{"compound": "CuGaSSe", "space_group": "P3m1", "method": "PBE+D4", "remark": "doubtful: it includes the strain energy of another functional's geometry", "heat of formation [eV/atom]": -0.23}
{"compound": "SSe5", "space_group": "C2", "method": "MACE-MPA-0+D3(BJ) (machine-learned potential)", "remark": "doubtful: it relaxed to a cell whose proportions differ from the given one's by over 8%", "bulk elastic modulus [GPa]": 19}
{"compound": "CoMn3O8Sr", "space_group": "R-3m", "method": "PBE+U", "average volume per atom [Å^3/atom]": 13.9}
{"compound": "indium(III) oxide", "space_group": "R-3", "system": "[0001]–[11-20] shear strain: +1.8%", "method": "MACE-MPA-0 (machine-learned potential)", "strain-induced change in total energy [meV/atom]": 0.636, "tangential stress [GPa]": 0.806}
{"compound": "W2GeSi3", "space_group": "Imma", "method": "PBE", "average volume per atom [Å^3/atom]": 14.1}
{"compound": "BaSnBr4", "space_group": "P4/nmm", "system": "on the lattice of PbSnBr4", "method": "rVV10", "average electron effective mass [mₑ]": 0.56}
{"compound": "nickel disilicide", "space_group": "Fm-3m", "system": "+1.2% uniaxial deformation along [001]", "measured": "unstrained NiSi2 (Fm-3m): volume 13.17 Å³/atom (diffraction)", "method": "GFN1-xTB (tight binding)", "average volume per atom [Å^3/atom]": 15.0}
{"compound": "Fe4InLiO8", "space_group": "F-43m", "method": "MACE-MPA-0 (machine-learned potential)", "remark": "not the ground state", "modulus of rigidity (Hill average) [GPa]": 57.40, "Young's modulus (Voigt–Reuss–Hill average) [GPa]": 150.4, "c11 [GPa]": 179.1, "c12 [GPa]": 108.3, "c44 [GPa]": 79.44}